First-principles data

With r²SCAN, we obtain for a tungsten substitutional on vanadium in scheelite-type scandium vanadate [I4$_{1}$/a] (1 in 8) a lattice constant a of 4.877 Å, a lattice constant c of 10.59 Å, a mean distance from the doped site to its 4 nearest neighbours of 1.793 Å and a change in volume per atom of 0.755 %. Calculations on a neutral O vacancy (site 3 of 8) in BiTeO4 [Cc] (24-atom cell, from the pure elements) with GGA-PBEsol yield a formation energy of 2.1 eV. Calculations on a tungsten substitutional on molybdenum in rhombohedral MoNi$_{2}$Si$_{3}$ [R3m] (1 in 4) with r²SCAN yield a substitution energy of 0.4 eV. With optB88-vdW, we obtain for a niobium substitutional on titanium in ilmenite-type nickel titanate (1 in 8) (remark: not the ground state) a net spin moment of the cell of 15 μB and a largest spin moment on one atom of 1.474 μB. Calculations on the (100) facet of tetragonal BaMgAg [P4/nmm] (11.7 Å film) with r²SCAN yield a work function of 2.8 eV. Calculations on the (10-10) surface of In2AlN3 [P-3m1] (5.4 Å film) with r²SCAN yield a surface energy of 2.2 J/m². With PET-OMat-S (machine-learned potential), we obtain for the (110) facet of tetragonal V$_{3}$Mn$_{2}$Fe [P4/mmm] (8.0 Å film) a surface energy of 2.8 J/m². With r2SCAN+SOC, we obtain for the (110) facet of tetragonal Ru$_{3}$PtGeSi$_{3}$ [P4mm] (8.5 Å film) a work function of 4.8 eV. With vdW-DF3-opt2, we obtain for the (11$\bar{2}$0) facet of rhombohedral Ge$_{2}$SeTe [R3m] (8.2 Å film) a calculated smallest direct gap of 0.967 eV. Calculations on the (110) surface of Cr2Ta2C3 [C2/m] (8.6 Å film) with GGA-PBEsol yield a mean distance to the nearest neighbour of 1.971 Å, a distance between the film's outermost nuclei of 7.655 Å and a shortest distance between two atoms of 1.893 Å. With N12, we obtain for monoclinic K$_{2}$TaNbO$_{6}$ [Cm] a calculated widest gap near the Fermi level of 2.187 eV and a calculated gap between filled and empty levels of 2.187 eV. Experimentally, KTa0.5Nb0.5O3 (alloy) has a band gap of 3.6 eV. With rev-vdW-DF2, we obtain for Ta2ZnBr2Cl4 [C2/m] a volume of 22 Å³ per atom. With r²SCAN, we obtain for Ba2FeWO6 [Fm-3m] a density of states within about 0.4 eV of the Fermi level of 0.257 states/eV per atom, a spin polarisation near the Fermi level of -99.83 % and a largest spin moment on one atom of 3.809 μB. When Ba2FeWO6 (I4/m) is measured, the ordered moment is 3.49 μB (for Fe, 10 K, neutron powder diffraction). With r²SCAN, we obtain for a neutral cobalt-site vacancy (next to 8 Co and 4 Cu) in orthorhombic Co$_{5}$NiCu$_{2}$ [Pmm2] (32-atom cell) a density of states within about 0.4 eV of the Fermi level of 0.830 states/eV per atom, a spin polarisation near the Fermi level of -66.66 %, a net spin moment of the cell of 37.77 μB and a largest spin moment on one atom of 1.970 μB. Calculations on a neutral silicon-site vacancy in orthorhombic Y$_{2}$Cu$_{3}$Si [Fmmm] (36-atom cell) with GGA-PBEsol yield a density of states within about 0.4 eV of the Fermi level of 0.630 states/eV per atom. Calculations on monoclinic Ba$_{3}$Au$_{8}$Sn$_{3}$ [C2/m] with rMS-RPBEl yield a density of states within about 0.4 eV of the Fermi level of 0.404 states/eV per atom.